When VW2N3 (space group P-6m2) is calculated with LDA, the enthalpy of formation is -0.9 eV atom⁻¹.

We ran PBE on K2NiF4-type Sr2MoO4 (remark: doubtful: it includes the strain energy of another functional's geometry) and found that its enthalpy of formation is -2.5 eV atom⁻¹.

We ran PBEsol on MnCoS (space group F-43m) (at 1.5 GPa) and found that its calculated band gap Eg is 0.0 eV.

When tetragonal ordered Rb0.5Li0.5Au (space group P4/mmm, #123) is calculated with PBE, the near-Fermi-level density of states (DOS, window half-width ≈ 0.2 eV) is 0.205 states/eV per atom.

When tetragonal LaHgAl3 intermetallic (space group I4mm, #107) is calculated with PBE, the enthalpy of formation is -0.4 eV atom⁻¹.

When tetragonal AgCuSn intermetallic (space group I4/mmm, #139) (+2% [110] uniaxial strain, lateral dimensions fixed) is calculated with r2SCAN, the near-Fermi-level density of states (DOS, window half-width ≈ 0.2 eV) is 0.313 states/eV per atom, the strain energy per atom is 2.496 meV per atom and the uniaxial normal stress (compression negative) is 1.880 GPa.

When a sheet of NbCoTe2 (-2% biaxial strain in its plane) is calculated with r2SCAN, the strain energy per atom is 9.148 meV per atom and the average in-plane stress σ2D (+ tensile, − compressive) is -2.529 N/m.

When HfSi3O8 (space group P-4) is calculated with PBE, the average volume per atom is 19 Å3/atom.

When MgHg4Te5 (space group I-4m2) (+0.75% shear strain between [110] and [001]) is calculated with PBEsol, the strain energy per atom is 0.110 meV per atom and the shearing stress is 0.139 GPa.

We ran PBEsol on hexagonal lanthanum lead chloride La5Pb3Cl (space group P63/mcm, #193) and found that its a is 9.642 angstrom, its lattice parameter c is 6.783 angstrom, its density ρ is 8.220 g/cc and its mean NN distance is 3.188 angstrom.

When monoclinic dicalcium silicate (space group P21/c, #14) is calculated with rigid-ion Morse (force field), the average volume per atom is 14 Å3/atom. In the lab, Ca2SiO4 (P21/c) shows a volume of 12.37 Å³/atom (diffraction).

When rhombohedral lutetium indium gallium nitride Lu3InGaN5 (space group R3m, #160) is calculated with SevenNet-l3i5 (machine-learned potential), the lowest zone-centre optic mode frequency (negative when imaginary) is 51.87 cm^-1.

We ran r2SCAN on WRu (space group P4/mmm) and found that its average volume per atom is 15 Å3/atom.

We ran rev-vdW-DF2 on monoclinic SnGeSb4Te8 (space group P2/m, #10) ([100] axis strained uniaxially by +0.75%) and found that its strain energy per atom is 0.291 meV per atom and its uniaxial normal stress (compression negative) is 0.396 GPa.

When tetragonal Mg2SO (space group P4/mmm, #123) (+0.5% (001) biaxial strain) is calculated with PBEsol (remark: without LO-TO splitting), the ω_max(Γ) is 489 cm^-1.

When hexagonal GaBNAs (space group P-6m2, #187) is calculated with r2SCAN+D3(BJ), the average volume per atom is 16 Å3/atom.

When Ti2NbVSi4 (space group Pmmm) (+3% biaxial strain in the (001) plane) is calculated with PBE+SOC, the near-Fermi-level density of states (DOS, window half-width ≈ 0.2 eV) is 0.612 states/eV per atom.

We ran PET-OMat-S (machine-learned potential) on tetragonal Mn3Ru3Sn2 intermetallic (space group P4mm, #99) and found that its lowest zone-centre optic mode frequency (negative when imaginary) is 85.42 cm^-1.

We ran PBE on hexagonal lanthanum bromide and found that its calculated minimum vertical band gap is 3.077 eV. Experimentally, LaBr3 (P63/m) has an optical gap of 5.4 eV (10 K, synchrotron luminescence excitation spectra).

We ran PBEsol on rutile niobium dioxide (at p = 2 GPa) and found that its average volume per atom is 12 Å3/atom. In experiments on NbO2 (I41/a) at ambient pressure, the volume is 11.72 Å³/atom (diffraction).

We ran MACE-MPA-0 (machine-learned potential) on orthorhombic ordered Sn0.25Si0.25Ge0.5 (space group Pmm2, #25) and found that its VRH shear modulus G is 28.18 GPa, its Young's modulus (Voigt–Reuss–Hill average) is 73.62 GPa, its Poisson's ratio (Hill) is 0.306, its HV (empirical estimate) is 4.255 GPa, its isotropic aggregate VP is 4.579 km s⁻¹ and its S-wave velocity of the polycrystalline material is 2.419 km s⁻¹.

When monoclinic cadmium tin oxide CdSnO2 (space group P21/m, #11) is calculated with HSE06@PBE, the calculated minimum vertical band gap is 1.758 eV.

We ran r2SCAN on monoclinic lithium gallium indium oxide Li2GaInO4 (space group C2/m, #12) and found that its enthalpy of formation is -2.0 eV atom⁻¹.

We ran WC on monoclinic magnesium zinc sulfide Mg5ZnS6 (space group C2/m, #12) and found that its average volume per atom is 17 Å3/atom.

We ran r2SCAN on orthorhombic lanthanum scandium aluminum oxide LaScAl2O6 (space group Imm2, #44) (remark: doubtful: it includes the strain energy of another functional's geometry) and found that its enthalpy of formation is -3.6 eV atom⁻¹.

When NbTiN2 (space group P-6) is calculated with LDA (remark: doubtful: it includes the strain energy of another functional's geometry), the enthalpy of formation is -1.9 eV atom⁻¹.

When orthorhombic ordered AgCl0.5I0.5 (space group Amm2, #38) is calculated with rev-vdW-DF2, the calculated band gap Eg is 0.0 eV.

We ran r2SCAN on YAlO3 (space group Pm-3m) (on the lattice of LaAlO3) (remark: without LO-TO splitting) and found that its ω_max(Γ) is 674 cm^-1.

We ran r2SCAN on orthorhombic AgCuAl intermetallic (space group Imm2, #44) (in the NiCuAl lattice) and found that its near-Fermi-level density of states (DOS, window half-width ≈ 0.2 eV) is 0.196 states/eV per atom and its mean Fermi speed is 12.37 10⁵ m/s.

When Ga4TeSe2S (space group R3m) (+1.5% biaxial strain in the (0001) plane) is calculated with PBE+D3(BJ), the strain energy per atom is 3.205 meV per atom and the direction-averaged in-plane stress σip (positive for tension) is 1.454 GPa.

When monoclinic ordered Ga0.5Al0.5As (space group P2/m, #10) is calculated with PET-OMat-S (machine-learned potential), the average volume per atom is 24 Å3/atom.

We ran PET-OMat-S (machine-learned potential) on Ti3C2 MXene (space group P63/mmc, #194) and found that its enthalpy of formation is -0.7 eV atom⁻¹.